Calculated properties

At the DFT (PBEsol) level, Cu2ZnGeTe4 in I-4 (+1% biaxial strain in the (110) plane) shows a volume of 27 Å3/atom.
At the PET-MAD-S 1.6 (machine-learned potential) level, Mg5ZnS2Se2Te2 in P1 shows a volume of 27 Å3/atom.
According to HSE06 hybrid DFT, cubic calcium ferrate(IV) in Pm-3m (at the lattice parameters of SrFeO3) has a computed bandgap energy of 0.0 eV.
According to PBE0-1/3, ZrS2Br2 in C2/m ((001)-plane biaxial strain: +2%, cell clamped out of plane) has a computed minimum vertical band gap of 3.719 eV.
According to rigid-ion Morse (force field), MgSiO3 in C2/m (remark: without LO-TO splitting) has a highest Γ-point phonon frequency of 924 cm-1. Measurements on MgSiO3 (R-3) find a highest zone-centre phonon of 802 cm⁻¹ (powder, 293 K, Raman spectroscopy).
At the DFT (PBEsol) level, Mo2Ru4IrAl in R-3m (remark: without LO-TO splitting) shows a highest Γ-point phonon frequency of 467 cm-1.
According to r2SCAN meta-GGA, HfZrSi in P4/nmm (on the lattice of HfTiSi) has a density of states N(E) averaged over approximately E_F ± 0.2 eV of 0.449 states/eV per atom.
At the r2SCAN meta-GGA level, BeCd3Se2Te2 in Pmm2 shows a CBM effective mass of 0.13 m_e.
According to DFT (PBEsol), Ca6HfSe2S6 in Fm-3m has a hole effective mass m_h* harmonically averaged over directions of 0.564 m_e, an arithmetic mean of the Voigt and Reuss shear moduli of 34.58 GPa, a VRH Young's modulus of 84.92 GPa, a stiffness matrix element C11 of 115.3 GPa, a stiffness matrix element C12 of 20.42 GPa and a stiffness matrix element C44 of 27.93 GPa.
At the r2SCAN+rVV10 level, In2MnZnF6 in Fm-3m (+1% (110) biaxial strain) shows a max. atomic spin moment m_s of 4.418 Bohr magnetons, an E_strain of 0.889 meV/atom and a mean in-plane stress (negative in compression) of 0.989 GPa.
At the HSE06 hybrid DFT level, stannite Cu2CdGeTe4 (+1.6% uniaxial deformation along [001]) shows a computed bandgap energy of 0.7 eV.
At the HSE06 hybrid DFT level, rocksalt gallium telluride in Fm-3m (-3% strain along [111], no Poisson relaxation) (remark: without LO-TO splitting) shows a highest Γ-point phonon frequency of 93 cm-1. Measurements on unstrained GaTe (monoclinic layered, C2/m) find a highest zone-centre phonon of 280 cm⁻¹ (300 K, Raman spectroscopy).
According to MACE-MPA-0 (machine-learned potential), VCu3Zn2 in P4/mmm has a volume of 13 Å3/atom.
At the SCAN+rVV10 level, KMgP in P4/nmm shows an E_form of -0.8 eV per atom.
At the HSE06 hybrid DFT level, HfTiS2Se2 in C2/m (remark: doubtful: it includes the strain energy of another functional's geometry) shows an E_form of -1.5 eV per atom.
At the HSE06 hybrid DFT level, MgCd3S4 in R3m (-4.5% (10-10) biaxial strain) shows a volume of 24 Å3/atom.
According to DFT (PBEsol), LaSc5O9 in Cm (-1.6% uniaxial strain along [010]) has a volume of 12 Å3/atom.
According to SOGGA, Hg2GeSiAs4 in I-4 (+2% strain along [001], no Poisson relaxation) (remark: without LO-TO splitting) has a highest Γ-point phonon frequency of 359 cm-1.
At the SCAN level, Sc2PdSi2 in P4/mbm shows a density of states N(E) averaged over approximately E_F ± 0.2 eV of 0.472 states/eV per atom.
At the PET-MAD-S 1.6 (machine-learned potential) level, SrCaS2 in R-3m shows a stiffness matrix element C44 of 43.75 GPa, a Hill-averaged Poisson ratio of 0.231, a polycrystalline P-wave velocity of 5.772 km/s, a S-wave velocity of the polycrystalline material of 3.414 km/s and an elastic-constant Debye temperature T_D of 383.1 K.
According to r2SCAN meta-GGA, GaAl3N3P in Amm2 (-1.5% strain along [010], no Poisson relaxation) has an average nearest-neighbor distance of 1.975 angstrom, a shortest P nearest-neighbour distance of 2.164 angstrom and a first-shell P bond distance (max.) of 2.206 angstrom.
According to rVV10, Pb3Zn3Te5Se in Cm has a computed bandgap energy of 0.4 eV.
According to r2SCAN meta-GGA, YCuP in P-6m2 has an ab-plane electron-phonon resistivity at 300 K of 29.00 μΩ cm, an e-ph resistivity at 300 K (I ∥ c) of 39.76 μΩ cm, an electron-phonon coupling parameter of 0.392 and an electronic MFP λ_e (T = 300 K) of 5.322 nm.
According to r2SCAN meta-GGA, Zr2InN in P63/mmc (-0.75% biaxial strain in the (0001) plane) has a density of states N(E) averaged over approximately E_F ± 0.2 eV of 0.394 states/eV per atom, an E_strain of 1.562 meV/atom and a mean in-plane stress (negative in compression) of -1.936 GPa.
According to r2SCAN meta-GGA, Pd5SiP in P4/mmm has a volume of 15 Å3/atom.
According to r2SCAN+SOC, Sr4Se2BrCl3 in Cm has a volume of 32 Å3/atom.
At the DFT (PBEsol) level, CaMoSe4 in I41/a (remark: doubtful: differences from other cells or methods may come from unequal k-meshes, smearings or other settings) shows a bulk modulus of 37 GPa.
According to HSE03+SOC, Ga2Al3P3Sb2 in R3m has a computed bandgap energy of 0.2 eV.
According to DFT (PBEsol), sodium hexafluorobismuthate in R-3 has a volume of 17 Å3/atom. In experiments on it, the volume is 16.36 Å³/atom (diffraction).
According to r2SCAN meta-GGA, Nb2TiSiC4 in P3m1 (+4.5% [1-100]/[0001] shear strain) has a density of states N(E) averaged over approximately E_F ± 0.2 eV of 0.420 states/eV per atom, an E_strain of 4.954 meV/atom and a shear stress of 2.846 GPa.
According to r2SCAN meta-GGA, CaLaNi2Si4 in Amm2 (+1% (100) biaxial strain) has a density of states N(E) averaged over approximately E_F ± 0.2 eV of 0.397 states/eV per atom, an E_strain of 2.124 meV/atom and a mean in-plane stress (negative in compression) of 1.977 GPa.
At the HISS level, HfTaW2Mo4 in P4/mmm shows a computed bandgap energy of 0.0 eV.